Simulation summary

Calculations on Na₂AuBi (space group Cmcm) with GGA-PBEsol yield a theoretical smallest direct gap of 0.280 eV.
Calculations on SiSe₂ (space group I4/mcm) with HSEsol yield a theoretical smallest direct gap of 2.830 eV and a hole effective mass mh* harmonically averaged over directions of 1.715 mₑ.
Calculations on Ag₂SiS₂Se (space group Imm2) with HSE06 hybrid DFT yield a theoretical smallest direct gap of 1.409 eV.
With v2-sregTM, we obtain for Cd3HgS4 (space group Amm2) a theoretical smallest direct gap of 0.944 eV.
Calculations on Pb₄Ga₄GeS₁₂ (space group P-42₁c) with DFT-LDA yield a theoretical smallest direct gap of 2.361 eV. In the lab, it shows a band gap of 2.35 eV (tetragonal, approximate).
Calculations on Rb₂MgZnF₆ (space group Fm-3m) (on the lattice of Rb2MgCdF6) with HSE06 hybrid DFT yield a theoretical smallest direct gap of 7.483 eV.
Calculations on Rb3K2LiSb2 (space group R-3m) with GGA-PBEsol yield a theoretical smallest direct gap of 0.852 eV.
Calculations on B-Ta2O5 (space group C2/c) (+2.25% uniaxial strain along [100]) with evGW0@r²SCAN yield a theoretical smallest direct gap of 4.976 eV. Experimentally, unstrained Ta2O5 (Amm2) has a band gap of 4.0 eV (powder, diffuse reflectance).
Calculations on SrGaSiH (space group P3m1) (+1.2% biaxial strain in the (10-10) plane) with evGW0@r²SCAN yield a theoretical smallest direct gap of 1.766 eV.
Calculations on SrAsP₂ (space group P-1) with B1WC yield a theoretical smallest direct gap of 1.653 eV.
Calculations on KInBiH (space group P3m1) with r2SCAN meta-GGA yield a theoretical smallest direct gap of 0.319 eV.
With HSE06 hybrid DFT, we obtain for InB₂N₃ (space group P6₃/m) (at 1 GPa) a theoretical smallest direct gap of 3.027 eV and a hole effective mass mh* harmonically averaged over directions of 1.510 mₑ.
With HSE06 hybrid DFT, we obtain for CTe₂ (space group Pa-3) a theoretical smallest direct gap of 1.894 eV and a hole effective mass mh* harmonically averaged over directions of 0.651 mₑ.
Calculations on Pb₄SnSTe₄ (space group I4/mmm) (-2.4% uniaxial strain along [001]) with DFT-LDA yield a theoretical smallest direct gap of 0.234 eV.
Calculations on ZnGaAlS₄ (space group I-4) (at 1 GPa) with r2SCAN meta-GGA yield a theoretical smallest direct gap of 3.591 eV.
With HSEsol, we obtain for Al₆NP₄As (space group P3m1) a theoretical smallest direct gap of 0.977 eV.